| Compound | Symmetry | System | Functional | Remark | Result | observed |
|---|---|---|---|---|---|---|
| CoGa3 | P42/mnm | -1% uniaxial strain along [001] | LDA | - | calculated energy gap 0.00 eV | unstrained CoGa3 (tetragonal, P42/mnm): band gap 0 eV (a metal, no gap) |
| trigonal ScGaO3 | P3m1, #156 | - | MACE-MPA-0+D3(BJ) (machine-learned potential) | without LO-TO splitting | highest optical phonon frequency at Γ 678 cm^-1 | - |
| ZnHgSeTe | Pmm2 | +0.5% biaxial strain in the (100) plane | Stillinger-Weber (force field) | - | atomic volume 28.1 Å^3/atom | - |
| tetragonal CuMg4Se5 | I4/mmm, #139 | - | r2SCAN | - | average DOS within approximately ±0.2 eV of the Fermi level 0.309 states/eV per atom | - |
| monoclinic Al4Ba2AsP3 | P2_1, #4 | ε = -1.5% along [100], all other strain components zero | HSE06 | - | calculated energy gap 1.56 eV | - |
| cubic Laves phase Co2Zr | - | non-spin-polarized | WC | - | calculated energy gap 0.00 eV | - |
| orthorhombic Pb2SSe | Pmmn, #59 | lattice fixed to that of Sn2SSe | PBEsol | doubtful: the gap is so narrow that the bands may be crossed or inverted | calculated energy gap 0.06 eV | unstrained PbS0.5Se0.5 (alloy, Fm-3m): band gap 0.33 eV (300 K) |
| HfTiGe2 | Pmmn | - | PBEsol | - | length of lattice vector a 3.769 Å; b-axis length 7.474 Å; unit-cell edge length c 4.801 Å; D_calc 9.124 g/cm³; mean nearest-neighbour (NN) spacing 2.641 Å | - |